Computed values

Formula; Symmetry; measured; Theory; Theoretical bandgap [eV]
1T-SiTe2; -; -; HSE06; 0.00
TlCaBr3; Cmcm; -; HSE06; 4.52
V2CuBaNa2O8; C2/c; -; HSE06; 3.92
Pb2Ti4O9F2; C2/m; band gap 3.0 eV (powder, UV-visible diffuse reflectance); HSE06; 3.74
ZnCuMg14; P-6m2; -; r2SCAN; 0.00
BeRb2Br4; P2_1/m; -; r2SCAN+rVV10; 5.13
V3OI7; P3m1; -; HSE06; 1.26
C10H6F2N4; P-1; -; HSE06; 2.35